Simulation summary

| Formula | Symmetry | Case | observed | Theory | Result |
|---|---|---|---|---|---|
| 1T-NbS₂ | - | at 0.5 GPa | NbS2 (2H, P63/mmc) at ambient pressure: band gap = 0 eV (a metal, no gap) | DFT-PBEsol | theoretical E_gap 0.00 eV |
| UAsSe | I4/mmm | - | - | DFT (LDA) | formation enthalpy -0.86 eV per atom |
| TaVPt₈ | Cmmm, No. 65 | - | - | rMS-RPBEl | theoretical E_gap 0.00 eV |
| C₅N₄ | R3c, No. 161 | +4.5% shear strain between [1-100] and [11-20] | - | r2SCAN+D3(BJ) | strain energy per atom 0.896 meV atom⁻¹; shear stress τ 0.441 GPa |
| Sr₃Al₂O₆ | I4/mmm, No. 139 | +1.2% biaxial strain in the (100) plane | - | SevenNet-0 (machine-learned potential) | strain energy per atom 1.964 meV atom⁻¹; half-trace of the in-plane stress tensor (compression negative) 1.942 GPa |
| CaCoNiGe2 | P42/mmc | - | - | MACE-MPA-0 (machine-learned potential) | single-crystal elastic constant C44 48.22 GPa; Poisson's ratio ν_H in the Hill approximation 0.290; speed of sound (longitudinal, polycrystalline) 4.960 km/s; polycrystalline transverse sound velocity 2.697 km/s; Debye characteristic temperature from elastic data 351.8 K |
| ordered Mg₀.₂₅Cd₀.₂₅Hg₀.₅Se | P3m1, No. 156 | -2% biaxial strain in the (0001) plane | - | DFT-HSE06 | theoretical E_gap 0.55 eV |
| alpha-NiS | - | -1.5% biaxial strain in the (0001) plane | unstrained NiS (P63/mmc): volume = 13.71 Å³/atom (300 K, diffraction) | PET-OMAD-S (machine-learned potential) | cell volume per atom 12.6 Å³ per atom |